Simulation summary

compound & space group & system & theory & remark & result & experimental value \\
\hline
pseudobrookite-type Ga$_{2}$TiO$_{5}$ & - & - & r2SCAN & - & formation energy -2.5 eV per atom & - \\
tetragonal BeCu$_{2}$GeS$_{4}$ & I-4 & (001) biaxial strain, ε = -1.5% & HSE06 & - & optical absorption threshold at 10 per micron 3.145 eV; reflectance at 589 nm 20.61 %; n at 589 nm 2.663; imaginary refractive index (589 nm) 0.000; n at 193 nm 2.970; imaginary refractive index (193 nm) 1.258 & - \\
orthorhombic TiCo$_{3}$CuAl & Amm2 & - & PBEsol+SOC & - & calculated E$_{g}$ 0.0 eV & - \\
tetragonal LaIr$_{2}$Al$_{2}$ & I4/mmm & - & optB86b-vdW & - & calculated E$_{g}$ 0.0 eV & - \\
monoclinic HgMg$_{4}$SeTe$_{4}$ & Cm & under 4.5 GPa & B1WC & - & calculated minimum direct band gap 2.406 eV & - \\
triclinic C$_{7}$H$_{5}$NO$_{5}$ & P-1 & (100) biaxial strain, ε = -1.6% & r2SCAN+D3(BJ) & - & average volume per atom 9 A^3/atom & unstrained C7H5NO5 (P-1): volume 9.91 Å³/atom (120 K, diffraction) \\
monoclinic HfZn$_{3}$AlGa$_{2}$ & C2/m & ordering with C2/m symmetry, 33% of pairs unlike & PET-MAD-S 1.6 (machine-learned potential) & - & total energy minus that of the C2/m configuration in which 67% of pairs are unlike 2.941 meV/atom & - \\
tetragonal Y$_{2}$NiZn & P4/mmm & - & PBEsol & - & θ$_{D}$ from the mean sound velocity 295.3 K & - \\
MgCd3Se4 & P21/m & - & optPBE-vdW & - & average volume per atom 23 A^3/atom & - \\
hexagonal CoNiMn$_{2}$ & P-6m2 & - & MACE-MPA-0 (machine-learned potential) & - & average volume per atom 11 A^3/atom & - \\
tetragonal Lu$_{2}$BiO$_{2}$ & I4/mmm & - & PBEsol & - & density of states within about 0.2 eV of the Fermi energy 0.111 states/eV per atom; G$_{H}$ 37.97 GPa; Hill-averaged Young's modulus 98.22 GPa; elastic tensor component C$_{11}$ 151.6 GPa; elastic tensor component C$_{12}$ 79.42 GPa; elastic tensor component C$_{13}$ 35.72 GPa & - \\
Nb2SbO7F & Cmmm & +3% biaxial strain in the (001) plane & mBJ & doubtful & harmonic average of the effective mass of holes over crystal directions 3.000 m_0 & - \\
Sc4SiS4 & Cc & on the lattice of In4SiS4 & PBEsol & doubtful: a control may not isolate what it is meant to, or may not be quite as described & calculated E$_{g}$ 0.2 eV & - \\
monoclinic C$_{8}$H$_{6}$N$_{2}$S$_{6}$ & P2$_{1}$/c & under 0.5 GPa & rVV10 & - & m$_{e}$* 0.56 m_0 & - \\
cubic BaSrZrTiO$_{6}$ & F-43m & +1.5% strain applied along the [001] axis & r2SCAN & - & average volume per atom 14 A^3/atom & - \\
triclinic NO$_{2}$ (nitrogen(IV) oxide) & P-1 & under 6 GPa & r2SCAN+D3(BJ) & doubtful & m$_{e}$* 2.32 m_0 & - \\
orthorhombic TiMoGe & Pnma & +2% strain applied along the [010] axis & PBEsol & - & average volume per atom 16 A^3/atom & - \\
Na4NpO5 & I4/m & - & PBEsol+SOC & - & largest on-site spin moment 0.967 Bohr magnetons; maximum absolute m$_{orb}$ over all atomic sites 0.620 Bohr magnetons & - \\
orthorhombic MoGe & Pnma & - & HSE06 & - & density of states within about 0.2 eV of the Fermi energy 0.177 states/eV per atom & - \\
orthorhombic SrPdPt$_{2}$O$_{6}$ & Cmmm & - & MACE-MPA-0 (machine-learned potential) & - & G$_{H}$ 55.99 GPa; Hill-averaged Young's modulus 149.4 GPa; Hill-averaged Poisson ratio 0.334; isotropic aggregate V$_{P}$ 5.030 km/s; aggregate shear-wave velocity V$_{S}$ 2.510 km/s; θ$_{D}$ from the mean sound velocity 359.3 K & - \\
monoclinic In$_{2}$SeS & P2/m & - & PET-MAD-S 1.6 (machine-learned potential) & doubtful: it relaxed to a cell whose proportions differ from the given one's by over 8% & lowest ω$_{opt}$(Γ) (< 0 if imaginary) 39.01 cm-1 & - \\
monoclinic Lu$_{6}$Se$_{5}$ & C2/m & (001) biaxial strain, ε = +0.8% & r2SCAN & - & lattice parameter a 6.860 Å; cell parameter along the b axis 11.87 Å; lattice parameter c 6.750 Å; ρ$_{calc}$ 9.312 g/cm³; mean distance to the closest neighbouring atom 2.793 Å; minimum distance from Lu to its nearest neighbors 2.791 Å & - \\
hexagonal GeSe (germanium(II) selenide) & P6$_{3}$/mmc & (10-10) biaxial strain, ε = +1.2% & OFR2 & - & density of states within about 0.2 eV of the Fermi energy 0.216 states/eV per atom; Fermi velocity averaged over the Fermi surface 4.796 10⁵ m/s; total energy per atom referenced to zero strain 2.446 meV/atom; average in-plane normal stress (+ tensile, − compressive) 1.204 GPa & - \\
tetragonal Cd$_{3}$S$_{2}$Se & P-4m2 & - & PBEsol & - & m$_{e}$* 0.09 m_0 & - \\